Tl2Ni3Se4 [Fmmm] by BEEF-vdW → average volume per atom 24.0 A^3/atom
tetragonal ordered Mg$_{0.4}$Zn$_{0.6}$S [I-4m2] by PBEsol+D3(BJ) → average volume per atom 20.1 A^3/atom
wurtzite HgSe [P6$_{3}$mc] by optB88-vdW → average volume per atom 31.2 A^3/atom; vs experimental value: HgSe (F-43m): volume = 27.98 Å³/atom (diffraction)
Ta2NbRe4 [C2/m] by DFT (LDA) → DOS within ~0.2 eV of E$_{F}$ 0.639 states/eV per atom